First-principles data

| compound | symmetry | system | method | remark | result | measured |
|---|---|---|---|---|---|---|
| Sc-In-Sn compound Sc₅In₄Sn | P4/mmm | - | PET-OMAD-S (machine-learned potential) | - | B0 69 GPa | - |
| Ru2Al3Ga | C2 | - | DFT (PBEsol) | - | cell volume per atom 13.8 Å3/atom | - |
| ordered Ta₀.₇₅Nb₀.₂₅C | Fmm2 | - | DFT (r2SCAN) | - | N(E) within ~0.2 eV of EF 0.795 states/eV per atom | - |
| gallium aluminum selenide (GaAlSe₃) | Cmc2₁ | +2% [001] uniaxial strain | DFT-LDA | - | theoretical band gap Eg 0.74 eV | - |
| lanthanum osmium rhodium silicide (La₂OsRhSi₄) | Amm2 | - | PET-OMAD-S (machine-learned potential) | - | lowest zone-centre optic mode frequency (negative when imaginary) 96.35 1/cm | - |
| PtNi3Cu3Al | R3m | - | rev-vdW-DF2 | - | N(E) within ~0.2 eV of EF 0.578 states/eV per atom | - |
| Ni-Cu-Ga-Al compound NiCuGaAl | F4̄3m | - | PET-OMat-S (machine-learned potential) | - | lowest zone-centre optic mode frequency (negative when imaginary) 132.8 1/cm | - |
| hafnium titanium molybdenum sulfide (HfTiMoS₆) | R3 | - | MACE-MPA-0 (machine-learned potential) | doubtful: it includes the strain energy of another functional's geometry | enthalpy of formation -1.11 eV atom⁻¹ | - |
| lithium cadmium indium selenide (LiCdInSe₃) | Cm | biaxially strained by +3% in the (010) plane, cell otherwise fixed | TASK | - | average electron effective mass 0.26 m₀ | - |
| Au₂BiK₄P | Amm2 | -2% [100] uniaxial strain | DD-r2SCANH | - | theoretical band gap Eg 1.79 eV | - |
| LiNbO3-type lithium metatantalate | - | - | MN12-L | - | theoretical smallest direct gap 4.548 eV | smallest direct gap = 4.9 eV (298 K) |
| Ni-Ag-Sn compound NiAgSn₂ | P2₁/m | - | HSE12s | - | theoretical band gap Eg 0.00 eV | - |
| Be2CuScTe4 | I-42m | on the lattice of Be2CuGaTe4 | DFT (r2SCAN) | - | stiffness matrix element C13 66.10 GPa; stiffness matrix element C33 94.02 GPa; stiffness matrix element C44 15.44 GPa; VRH Poisson's ratio 0.400; isotropic aggregate VP 4.144 km/s; polycrystalline transverse sound velocity 1.691 km/s | - |
| K2NiF4-type La₂NiO₄ | - | - | DFT-LDA | - | maximum local spin moment 1.042 μ_B | La2NiO4 (P42/ncm): ordered moment = 1.7 μB (for Ni, roughly) |
| C2H5N11O2 | P-1 | at 1.5 GPa | HSE06+D3 | - | theoretical band gap Eg 3.20 eV | - |
| tantalum vanadium silicide (TaVSi₂) | R3̄m | - | PET-MAD-S 1.6 (machine-learned potential) | - | cell volume per atom 15.5 Å3/atom | - |
| C₁₆H₁₀ZnN₄S₄ | C2 | (010) in-plane biaxial strain of +2% | DFT-LDA | - | hole conductivity effective mass (directional harmonic mean) 4.388 m₀ | - |
| CdGeK₂O₄ | I4̄ | - | DFT (PBEsol) | - | theoretical band gap Eg 2.39 eV | - |
| Cr-Au compound CrAu₃ | Pm3̄m | biaxially strained by +2% in the (001) plane, cell otherwise fixed | DFT (PBEsol) | - | average nearest-neighbor distance 2.886 Å; d_min(Cr–first shell) 2.886 Å; maximum first-shell bond length around chromium 2.915 Å | - |
| palmierite-type Ba₃Nb₂O₈ | - | (0001) in-plane biaxial strain of -0.5% | PET-OMat-S+D3(BJ) (machine-learned potential) | - | E(ε) − E(0) 0.253 meV per atom; ⟨σ∥⟩ (tension positive) -0.463 GPa | - |
| Zr2NiGeSi | C2/m | +2.4% biaxial strain in the (001) plane | HISS | - | N(E) within ~0.2 eV of EF 0.358 states/eV per atom | - |
| titanium vanadium nitride (Ti₂V₃N₅) | P6̄m2 | - | SevenNet-l3i5 (machine-learned potential) | without LO-TO splitting | highest Γ-point phonon frequency 794 1/cm | - |
| Fe5GaSi2 | I4/mmm | - | DFT-LDA | - | μ_orb of the most magnetic element 0.011 μ_B; VRH Poisson's ratio 0.267; isotropic aggregate VP 7.581 km/s; polycrystalline transverse sound velocity 4.277 km/s; Debye temperature from elastic wave velocities 651.2 K | - |
| Mg-Nb-Cu compound MgNbCu₂ | Fm3̄m | - | DFT (PBEsol) | - | stiffness matrix element C44 89.75 GPa; VRH Poisson's ratio 0.306; isotropic aggregate VP 5.549 km/s; polycrystalline transverse sound velocity 2.931 km/s; Debye temperature from elastic wave velocities 399.6 K | - |